DFT results

Formula & Symmetry & System & Theory & Remark & Result & experiment \\
\hline
Ba$_{2}$AlTe$_{4}$ & P2$_{1}$/m & neutral Ba-site vacancy (9-fold site), 28 atoms per supercell, pure elements as reference & PBEsol & doubtful & energy of formation 5.3 eV & - \\
V$_{2}$Pt$_{3}$S$_{3}$Se$_{7}$ & - & two-dimensional (2D) nanosheet & r2SCAN & doubtful & CBM depth below vacuum 5.1 eV & - \\
WCo$_{3}$Al$_{2}$ & P4/mmm & - & PBEsol & - & D(E) averaged from about 0.2 eV below to about 0.2 eV above E$_{F}$ 0.470 states/eV per atom; modulus of rigidity (Hill average) 140.5 GPa; VRH Young's modulus 350.1 GPa; elastic stiffness coefficient c$_{11}$ 417.1 GPa; elastic stiffness coefficient c$_{12}$ 126.8 GPa; elastic stiffness coefficient c$_{13}$ 160.7 GPa & - \\
IrNi$_{14}$Ga & Amm2 & neutral Ni-site vacancy (site 6 of 7), periodic cell with 48 atoms & PBEsol & - & mean radial displacement of the defect's first coordination shell (positive outward) -0.029 Å; largest displacement of a host atom 0.083 Å & - \\
Hf$_{3}$Zr$_{3}$In & P6$_{3}$/m & neutral B interstitial defect, 28 atoms per supercell, pure elements as reference & r2SCAN & - & energy of formation -1.0 eV & - \\
Ni$_{5}$Si & - & (010) surface slab, about 11 Å thick, with cobalt in place of the outermost nickel & LDA & - & WF 4.3 eV & - \\
HfZr2MoC4 & P-1 & F substituting for C (next to 2 Hf, 1 Mo and 3 Zr), 1 in 16 & r2SCAN & - & D(E) averaged from about 0.4 eV below to about 0.4 eV above E$_{F}$ 0.277 states/eV per atom & - \\
CdZn3O4 & P21 & - & HSE06 & - & calculated maximum bandgap in the neighbourhood of the Fermi energy 2.000 eV; calculated energy of the lowest unoccupied state relative to the highest occupied state 2.000 eV & CdZn3O4 (alloy, P63mc): band gap 2.46 eV (film, near-band-edge luminescence) \\
delta-tungsten mononitride & - & La replacing W, dopant: La, 5.56% & PBEsol & - & D(E) averaged from about 0.4 eV below to about 0.4 eV above E$_{F}$ 0.406 states/eV per atom & - \\
BaLaTe2 & R3m & Sr substituting for Ba, 1 in 7 & PBEsol & - & ΔE$_{sub}$ 0.3 eV & - \\
(11$\bar{2}$0) AgInSn surface & R3m & 8.4 Å slab & r²SCAN+SOC & - & D(E) averaged from about 0.2 eV below to about 0.2 eV above E$_{F}$ 0.352 states/eV per atom & - \\
LaHfCo$_{10}$ & Pmmm & neutral native La interstitial, periodic cell with 24 atoms & SOGGA & - & D(E) averaged from about 0.4 eV below to about 0.4 eV above E$_{F}$ 1.368 states/eV per atom; degree of spin polarisation around E$_{F}$ -60.33 %; net spin magnetisation per cell 23.81 μ_B; largest atomic spin magnetic moment 1.514 μ_B & - \\